Calculated properties

formula & space group & functional & remark & result & lab value \\
\hline
cubic rubidium hexabromotellurate & - & HSE06 & - & calculated band-gap energy 2.68 eV & optical gap 2.0 eV (300 K, diffuse reflectance) \\
TiAu$_{2}$ & I4/mmm & AM05 & - & Ti spin moment 0.00 Bohr magnetons & - \\
bcc iron & - & rVV10 & - & Fe spin moment 2.18 Bohr magnetons & ordered moment 2.2 μB (for Fe, polarized neutron diffraction) \\
lithium hydroxide & P4/nmm & AM05 & - & unit cell dimension a 3.556 Å; cell length c 4.579 Å & a = 3.56 Å (PbO type) \\
rock-salt lithium chloride & - & PBE0 & - & ω$_{max}$(Γ) with LO-TO splitting 397 1/cm; zone-center LO phonon frequency 397 1/cm & zone-centre LO phonon 398 cm⁻¹ (NaCl type, infrared reflectivity oscillator fit) \\
marcasite-type RuAs2 & Pnnm & LAK & - & average volume per atom 17.6 A^3/atom & volume 16.61 Å³/atom (diffraction) \\
DyFeO$_{3}$ orthoferrite & - & PBE0 & - & unit cell dimension a 5.583 Å; length of lattice vector b 7.603 Å; cell length c 5.269 Å & a = 5.304, b = 5.598, c = 7.624 Å (orthorhombic perovskite, powder, 300 K, Pbnm setting, x-ray diffraction, on the paper's own axes) \\
wolframite-type magnesium tungstate & P2/c & revPBE & of the electrons alone, at long wavelengths & optical index n 2.07; birefringence Δn 0.227 & refractive index 2.016 (at 1064 nm, middle principal value, prisms) \\